Calculated properties

Formula, Symmetry, lab value, Functional, Elastic tensor component C33 [GPa], Elastic tensor component C44 [GPa], Elastic tensor component C66 [GPa]
K, Im-3m, "C44 = 1.88 GPa (single crystal, 298 K, adiabatic)", PBE+D3, 4.8, 3.1, 3.1
K2SO4, "Pnma, no. 62", -, AM05, 41.3, 5.8, 16.3
scheelite CaWO4, -, "C33 = 130.18 GPa (single crystal), C44 = 34 GPa (single crystal, 293 K), C66 = 44.9 GPa (single crystal, 293 K)", r2SCAN+D3, 140, 35.3, 43.1
β-AgI, "P6_3mc, no. 186", "C33 = 35.4 GPa (β, single crystal, 298 K, constant electric field), C44 = 3.73 GPa (295 K), C66 = 3.99 GPa (wurtzite, 298 K)", DFT-PBEsol, 48.1, 5.5, 6.2